First-principles data

CsCu2GaSe3 (Ama2) was studied in r²SCAN+rVV10, where its heat of formation equals -0.66 eV/atom.
Sr2FeAlO5 (Ima2) was studied in r²SCAN+U, where its maximum local magnetic moment equals 3.70 Bohr magnetons, its magnetic polarization J equals 0.00 T and its energy advantage of parallel spin alignment over the best alternative arrangement equals -140.2 meV per magnetic atom.
Within PBE, SrCa2Br6 (C2/m) is found to have a net magnetic moment μ of 0.00 μ_B/atom.
NbS2Cl2 (C2/m) was studied in PBE, where its net magnetic moment μ equals 0.00 μ_B/atom.
Within HSE06, Li3Y2AsP2 (R3m) is found to have a theoretical smallest valence-to-conduction band separation at the same k-point of 1.31 eV.
Within PBE, NdTi3Sb4 (Fmmm) is found to have a shear modulus μ of 59 GPa and a modulus of elasticity in tension of 141 GPa.
Within HSE06, KAuSe2 (P4/mbm) is found to have a net magnetic moment μ of 0.00 μ_B/atom.
Within r²SCANh, NaYCl4 (I41/a) is found to have a net magnetic moment μ of 0.00 μ_B/atom.
Within r2SCAN, BaRhPdAs2 (I4/mmm) (remark: the magnetic order is undecided) is found to have a maximum local magnetic moment of 0.29 Bohr magnetons, a magnetic polarization J of 0.04 T, a magnitude of the spin polarisation of the Fermi-level density of states of 14 % and an energy advantage of parallel spin alignment over the best alternative arrangement of 0.1 meV per magnetic atom.
Measurements on BaHgO2 (P6322) find a volume of 20.59 Å³/atom (diffraction). Within HSE06, BaHgO2 (P63/mmc) is found to have an average volume per atom of 23.9 A^3/atom.
CdI2-type manganese(II) iodide was studied in a test of r²SCAN+U+rVV10's magnetic order (no splitting calculated), where its HSE06 mean altermagnetic band splitting equals 0.000 eV.
Within HSE06, Cu3TaSeS3 (R3m) is found to have a theoretical bandgap energy of 1.95 eV.